| compound | space group | system | experiment | functional | remark | result |
|---|---|---|---|---|---|---|
| oxovanadium(V) phosphate (VPO5) | C2/c | - | VPO5 (Pnma): volume 11.87 Å³/atom (diffraction) | LAK | - | cell volume per atom 11.2 Å³/atom |
| Sc3YGaN5 | Imm2 | - | - | DFT (LDA) | doubtful | electron effective mass 0.25 m0 |
| LaY2RhPd2Al3 | Amm2 | +3% uniaxial strain parallel to [001] | - | DFT (r2SCAN) | - | N(E) within ~0.2 eV of EF 0.642 states/eV per atom |
| Sr3Rh7Cu2 | R-3m | under 2.5 GPa | - | DFT (r2SCAN) | - | cell volume per atom 17.4 Å³/atom |